Relaxed structures from a DFT study of Ti on Li's site in LiTaO3 (R3c)

They can include metastable forms and reference structures, such as a clean host or a free molecule. Learned potentials proposed many of the starting structures, and made any amorphous part.

A periodic cell (Li15O48Ta16Ti, charge -1), relaxed in DD-RSH-CAM with forces of up to 0.22 eV/Å left:
80
Lattice="5.1374 -8.8982 0 -5.1374 -8.8982 0 -5.1374 -2.9661 -9.201" pbc="T T T"
Li -7.684 -7.428 -9.186
Li -2.602 -7.398 -9.19
Ti -5.036 -3.03 -8.888
Ta -5.139 -14.831 -8.485
Ta -7.701 -10.437 -8.521
Ta -2.622 -10.358 -8.495
Ta -5.158 -5.901 -8.544
O -1.571 -11.713 -7.563
O -4.124 -16.104 -7.52
O -6.745 -15.065 -7.505
O -1.633 -15.022 -7.52
O -4.53 -13.294 -7.531
O -6.709 -11.714 -7.507
O -4.212 -10.601 -7.512
O -1.939 -8.886 -7.51
O -7.106 -8.82 -7.486
O -4.073 -7.248 -7.49
O -4.248 -19.449 -7.419
O -4.447 -4.382 -7.412
Li -2.569 -13.36 -6.876
Li -5.163 -8.872 -6.939
Li 0.004 -8.865 -6.868
Li -2.54 -4.482 -6.824
Ta -2.523 -16.347 -6.237
Ta -5.153 -11.872 -6.18
Ta 0.044 -11.845 -6.151
Ta -2.624 -7.429 -6.212
O -3.584 -17.583 -5.212
O -3.182 -14.774 -5.228
O -6.155 -13.171 -5.214
O -1.016 -13.161 -5.19
O -3.528 -12.096 -5.223
O -5.763 -10.343 -5.227
O -0.66 -10.341 -5.171
O -3.577 -8.724 -5.194
O -6.064 -7.634 -5.206
O -0.935 -7.648 -5.228
O -3.168 -5.893 -5.205
O -3.491 -3.168 -5.145
Li -2.581 -19.248 -4.604
Li -5.123 -14.855 -4.612
Li -2.566 -10.402 -4.592
Li -5.128 -5.926 -4.623
Ta -2.575 -13.4 -3.924
Ta -5.141 -8.906 -3.889
Ta -0.024 -8.884 -3.932
Ta -2.572 -4.454 -3.871
O -1.646 -18.024 -2.952
O -1.57 -14.661 -2.896
O -4.199 -13.581 -2.925
O 0.934 -13.593 -2.906
O -1.96 -11.835 -2.938
O -4.14 -10.216 -2.936
O 1.012 -10.192 -2.944
O -1.631 -9.132 -2.916
O -4.532 -7.387 -2.912
O 0.617 -7.377 -2.926
O -1.564 -5.761 -2.904
O -1.949 -2.947 -2.907
Li -0.003 -11.864 -2.342
Li -2.572 -7.452 -2.295
Li 2.52 -7.424 -2.345
Li -0.022 -2.992 -2.3
Ta 0 -14.831 -1.585
Ta -2.554 -10.44 -1.645
Ta 2.521 -10.367 -1.622
Ta -0.015 -5.947 -1.593
O -3.21 -8.884 -0.708
O -0.957 -1.693 -0.71
O -0.957 -16.18 -0.584
O -0.624 -13.324 -0.611
O -3.578 -11.702 -0.625
O 1.544 -11.668 -0.63
O -0.951 -10.626 -0.627
O 1.938 -8.839 -0.633
O -0.967 -7.242 -0.606
O -3.516 -6.176 -0.622
O 1.663 -6.169 -0.627
O -0.62 -4.455 -0.612
Li -0.021 -8.921 -0.011

A periodic cell (Li15O48Ta16Ti, charge +1), relaxed in DD-RSH-CAM with forces of up to 0.16 eV/Å left:
80
Lattice="5.1374 -8.8982 0 -5.1374 -8.8982 0 -5.1374 -2.9661 -9.201" pbc="T T T"
Li -7.676 -16.282 -9.193
Li -2.608 -16.294 -9.188
Li -5.128 -11.898 -9.192
Ti -0.006 -11.866 -8.841
Ta -5.144 -14.826 -8.46
Ta -7.597 -10.334 -8.497
Ta -2.664 -10.301 -8.495
Ta -5.155 -6.045 -8.49
O -4.187 -19.476 -7.58
O -1.596 -11.668 -7.56
O -4.505 -4.446 -7.554
O -4.118 -16.114 -7.505
O -6.769 -15.064 -7.507
O -1.629 -15.061 -7.506
O -4.533 -13.289 -7.511
O -6.693 -11.661 -7.501
O -4.226 -10.58 -7.501
O -7.06 -8.837 -7.501
O -1.959 -8.847 -7.509
O -4.134 -7.261 -7.497
Li -2.6 -13.359 -6.872
Li 0.001 -8.87 -6.877
Li -2.548 -4.459 -6.873
Li -5.14 -8.896 -6.793
Ta -2.578 -16.305 -6.153
Ta -5.139 -11.869 -6.153
Ta -0.005 -11.866 -6.182
Ta -2.566 -7.408 -6.154
O -3.588 -17.602 -5.208
O -3.194 -14.783 -5.206
O -6.144 -13.156 -5.2
O -1.033 -13.18 -5.182
O -3.512 -12.088 -5.204
O -5.744 -10.331 -5.202
O -0.63 -10.305 -5.189
O -3.585 -8.696 -5.197
O -6.087 -7.641 -5.195
O -0.945 -7.631 -5.2
O -3.18 -5.879 -5.21
O -3.477 -3.188 -5.193
Li -2.561 -19.254 -4.597
Li -5.141 -14.821 -4.618
Li -2.59 -10.38 -4.586
Li -5.121 -5.944 -4.59
Ta -2.532 -13.357 -3.89
Ta -5.143 -8.892 -3.862
Ta -0.035 -8.921 -3.893
Ta -2.585 -4.401 -3.892
O -1.631 -18.022 -2.905
O -1.567 -14.643 -2.872
O -4.197 -13.575 -2.913
O 0.945 -13.577 -2.897
O -1.97 -11.816 -2.893
O -4.126 -10.181 -2.899
O 1.011 -10.176 -2.891
O -1.636 -9.114 -2.876
O -4.527 -7.361 -2.909
O 0.604 -7.367 -2.912
O -1.556 -5.727 -2.911
O -1.947 -2.914 -2.876
Li -5.111 -11.861 -2.337
Li -0.007 -11.859 -2.275
Li -2.58 -7.381 -2.34
Li 2.55 -7.433 -2.334
Ta -0.002 -5.926 -1.675
Ta 0.019 -14.814 -1.579
Ta -2.57 -10.403 -1.579
Ta 2.537 -10.364 -1.584
O -0.95 -16.172 -0.57
O -0.6 -13.303 -0.602
O -3.6 -11.679 -0.617
O 1.556 -11.651 -0.596
O -0.96 -10.609 -0.595
O -3.27 -8.879 -0.556
O 1.955 -8.827 -0.622
O -1.012 -7.23 -0.63
O -3.496 -6.158 -0.618
O 1.627 -6.145 -0.623
O -0.625 -4.397 -0.627
O -0.933 -1.609 -0.549
